Computed values

compound & space group & case & functional & result & measured \\
\hline
Au$_4$Ag & P-1 & - & PBEsol & cell parameter a 2.882 Å; b-axis lattice constant 4.973 Å; c-axis length 6.449 Å; theoretical density 17.59 g/cm^3; mean distance to the closest neighbouring atom 2.861 Å; mean bond length at the Au site for 12-fold coordination 2.881 Å & - \\
hafnia & P2$_1$2$_1$2 & - & PBEsol & cell parameter a 5.118 Å; b-axis lattice constant 5.142 Å; c-axis length 4.895 Å; theoretical density 10.86 g/cm^3; mean distance to the closest neighbouring atom 2.053 Å; smallest interatomic separation 2.004 Å & HfO2 (tetragonal, P42/nmc): density = 10 g/cm³ \\
InAlN$_2$ & Pna2$_1$ & - & r2SCAN & cell parameter a 5.715 Å; b-axis lattice constant 6.647 Å; c-axis length 5.362 Å; theoretical density 5.538 g/cm^3; mean distance to the closest neighbouring atom 1.954 Å; smallest interatomic separation 1.881 Å & - \\
tantalum diphosphide & I4/mmm & - & PBE & cell parameter a 3.278 Å; c-axis length 8.065 Å & - \\
HfTi$_2$N$_3$ & P-3m1 & Zr dopant on a Hf site, 1 out of 4 & r2SCAN & cell parameter a 3.087 Å; c-axis length 7.474 Å; average distance from the dopant site to its 6 nearest neighbors 2.241 Å; volumetric strain based on volume per atom 0.324 % & - \\
Fe$_2$GeSi & P-6m2 & Ga dopant on a Si site (site 1 of 3), 1 out of 9 & PBEsol & cell parameter a 4.867 Å; c-axis length 7.746 Å; average distance from the dopant site to its 6 nearest neighbors 2.428 Å; volumetric strain based on volume per atom 0.779 % & - \\
Ta$_2$WMo$_2$ & Fmmm & - & PBEsol & cell parameter a 3.185 Å; b-axis lattice constant 4.556 Å; c-axis length 22.37 Å; theoretical density 15.10 g/cm^3; mean distance to the closest neighbouring atom 2.724 Å; smallest interatomic separation 2.667 Å & - \\
In$_2$CTe & R3m & - & PBE & cell parameter a 4.013 Å; c-axis length 22.11 Å & - \\
zero-dimensional perovskite tetracesium lead hexabromide & - & - & PBE & cell parameter a 14.07 Å; c-axis length 17.57 Å; theoretical density 4.027 g/cm^3; mean distance to the closest neighbouring atom 3.312 Å; mean bond length at the Pb site for 6-fold coordination 3.072 Å & a = 13.722, c = 17.299 Å (293 K, diffraction) \\
ZrMoSi & Fmmm & - & PBE & cell parameter a 5.175 Å; b-axis lattice constant 8.440 Å; c-axis length 9.083 Å & - \\
Ag$_3$In$_2$BiO$_6$ & C2/m & Al dopant on an In site, 1 out of 6 & PBEsol & cell parameter a 5.793 Å; b-axis lattice constant 10.04 Å; c-axis length 6.567 Å; average distance from the dopant site to its 6 nearest neighbors 1.964 Å; volumetric strain based on volume per atom -3.124 % & - \\
Sn$_2$S$_3$Se & Imm2 & - & PBEsol & cell parameter a 7.352 Å; b-axis lattice constant 7.459 Å; c-axis length 10.45 Å; theoretical density 4.784 g/cm^3; mean distance to the closest neighbouring atom 2.592 Å; smallest interatomic separation 2.568 Å & - \\